| compound | symmetry | system | functional | remark | result | experimental value |
|---|---|---|---|---|---|---|
| monoclinic Zn2HfSnN4 | Pc | - | DFT-PBEsol | - | calculated band gap 1.5 eV | - |
| tetragonal ThOBr | P4/nmm | - | r2SCAN+rVV10, from the optical spectrum | - | plasma energy of the free electrons 2.29 eV | - |
| rhombohedral Mg2ZrSnO6 | R3 | - | DFT-r2SCAN | - | shear modulus 79 GPa; Young's modulus 203 GPa | - |
| orthorhombic CuPtO2 | Pmmm | - | r2SCAN+U | - | formation energy -0.7 eV/atom | - |
| hexagonal C14H3F4 | P-6 | - | DFT-r2SCAN | - | contrast of the reflectance between polarisations at 633 nm 2 points; mean ε2 of the transitions between bands from 800 to 2500 nm 0.2; mean absorption of a small sphere in water from 700 to 1350 nm 28.0 μm² per μm³; mean absorption of a small sphere in water from 400 to 700 nm 3.1 μm² per μm³ | - |
| Rb3TlRe4Se10 | R3 | - | r2SCAN+rVV10 | - | magnetic moment 0.0 μB/atom | - |
| trigonal MgZn2As2 | P-3m1 | - | DFT-r2SCAN | - | shear modulus 36 GPa; Young's modulus 92 GPa | - |
| VW4 | R-3m | (01-15) surface | DFT-r2SCAN | - | surface energy 3.5 J/m2 | - |
| AuGaTe2 | I-42d | - | r2SCAN+rVV10 | - | formation energy -0.2 eV/atom | - |
| triclinic La2(SeO3)3 | P-1 | - | DFT-r2SCAN | - | shear modulus 23 GPa; Young's modulus 61 GPa | - |
| W2Si3O12 | Pbcn | - | DFT-r2SCAN | - | magnetic moment 0.0 μB/atom | - |
| PtSe | P42/m | - | DFT-HSE06 | - | volume 20 Å³/atom | - |
| KMo2O4 | P-1 | - | DFT-HSE06 | - | calculated band gap 1.1 eV | - |
| orthorhombic SbOF | P212121 | - | HSE06+D3 | - | frequency of the strongest Raman line in HSE06 433 cm⁻¹; scattering efficiency of the strongest Raman line above 50 cm⁻¹ in HSE06 471.9 10⁻⁹ per cm and steradian; scattering efficiency of all the Raman lines above 50 cm⁻¹, longitudinal ones aside, in HSE06 1278.4 10⁻⁹ per cm and steradian; share of the strongest Raman line in the spectrum's area, in HSE06 37 %; highest vibration at Γ, without the longitudinal shift, in HSE06 787 cm⁻¹ | - |
| rhombohedral Mg2Ti3WN6 | R3m | - | DFT-r2SCAN | - | shear modulus 183 GPa; Young's modulus 445 GPa | - |
| (001) tetragonal Ga2Te surface | P42/ncm | - | DFT-r2SCAN | - | surface energy 0.6 J/m2 | - |
| rhombohedral SnGeTe2 | R3m | - | r2SCAN+rVV10 | - | lattice thermal conductivity in its best direction at 300 K by the Boltzmann equation in r2SCAN 4.99 W/(m K) | - |
| hexagonal NaI | P63/mmc | - | DFT-r2SCAN | - | highest vibration at Γ, without the longitudinal shift 190 cm⁻¹; share of the strongest infrared line in the strength of all 65 %; strength of the strongest infrared line 134 km/mol per formula unit; strength per volume of all the infrared lines 3.03 km/mol per Å³; frequency of the strongest infrared line 117 cm⁻¹ | NaI (Fm-3m): highest zone-centre phonon 115 cm⁻¹ (film, far-infrared transmission) |
| monoclinic Mn2HF3 | P21/c | - | DFT-r2SCAN | - | magnetic moment 0.0 μB/atom | - |
| tetragonal CdBeTe2 | I-42d | - | r2SCAN+rVV10 | - | density 5.63 g/cm³; energy above competing phases 18 meV/atom; cohesive energy 3.03 eV/atom | - |
| tetragonal HfTi4N5 | I4/m | - | DFT-r2SCAN | - | density 7.33 g/cm³; energy above competing phases 25 meV/atom; cohesive energy 6.82 eV/atom; states at Fermi level 0.43 per eV per atom | - |
| (21-30) NiAs-type MgSe surface | P63/mmc | - | DFT-r2SCAN | - | surface energy 0.7 J/m2 | - |
| cubic KMgBO3 | P213 | - | DFT-HSE06 | - | calculated least direct gap 6.46 eV | - |
| Cd4Se3S | Pmn21 | - | HSEsol | - | formation energy -0.7 eV/atom | - |
| tetragonal Ta13Nb2 | P42/mnm | - | DFT-r2SCAN | - | magnetic moment 0.0 μB/atom | - |
| YB2C4 | Cmmm | - | DFT-r2SCAN | - | density 3.70 g/cm³; energy above competing phases 65 meV/atom; cohesive energy 7.02 eV/atom; states at Fermi level 0.14 per eV per atom | - |
| MgNiO2 | R-3m | temperature: 300 | r2SCAN+U | without scattering by spins | lattice thermal conductivity in its best direction at 300 K by the Boltzmann equation in r2SCAN+U 27.34 W/(m K); mean lattice thermal conductivity with one isotope of each element at 300 K by the Boltzmann equation in r2SCAN+U 27.35 W/(m K); lattice thermal conductivity along a at 300 K by the Boltzmann equation in r2SCAN+U 27.34 W/(m K); lattice thermal conductivity along b at 300 K by the Boltzmann equation in r2SCAN+U 27.34 W/(m K); lattice thermal conductivity along c at 300 K by the Boltzmann equation in r2SCAN+U 22.66 W/(m K) | - |
| monoclinic NaCaTi2W2Co4GeAs5 | Pm | - | DFT-r2SCAN | - | lattice thermal conductivity along a at 300 K by the Boltzmann equation in r2SCAN 10.14 W/(m K); lattice thermal conductivity along b at 300 K by the Boltzmann equation in r2SCAN 11.04 W/(m K); lattice thermal conductivity along c at 300 K by the Boltzmann equation in r2SCAN 2.33 W/(m K); free path beyond which half of the heat is carried at 300 K by the Boltzmann equation in r2SCAN 38.9 nm; mean lattice thermal conductivity with one isotope of each element at 300 K by the Boltzmann equation in r2SCAN 7.90 W/(m K); share of the heat-carrying phonons' scattering that is by four-phonon collisions at 300 K by the Boltzmann equation in r2SCAN 3.7 % | - |
| rhombohedral Mg2ZnN2 | R-3m | temperature: 300, grain: 20 | DFT-r2SCAN | - | lattice thermal conductivity in its best direction at 300 K by the Boltzmann equation in r2SCAN 45.45 W/(m K); mean lattice thermal conductivity with one isotope of each element at 300 K by the Boltzmann equation in r2SCAN 42.92 W/(m K); share of the heat-carrying phonons' scattering that is by four-phonon collisions at 300 K by the Boltzmann equation in r2SCAN 5.2 %; free path beyond which half of the heat is carried at 300 K by the Boltzmann equation in r2SCAN 123.9 nm; lattice thermal conductivity along a at 300 K by the Boltzmann equation in r2SCAN 34.99 W/(m K); lattice thermal conductivity along b at 300 K by the Boltzmann equation in r2SCAN 34.99 W/(m K) | - |
| Ca2CuTeO6 | P-1 | temperature: 300 | Boltzmann equation in the hybrid HSE06 | without scattering by spins | mean lattice thermal conductivity at 300 K by the Boltzmann equation in HSE06 3.56 W/(m K); lattice thermal conductivity in its worst direction at 300 K by the Boltzmann equation in HSE06 2.33 W/(m K); ratio of the best direction's lattice thermal conductivity to the worst's at 300 K by the Boltzmann equation in HSE06 1.84 | - |
| (0001) rhombohedral Bi3V3O11 surface | R-3 | - | DFT-r2SCAN | - | surface energy 0.7 J/m2 | - |
| trigonal NaYMg2Cd4Te8 | P-3m1 | - | DFT-HSE06 | - | calculated least direct gap 1.95 eV | - |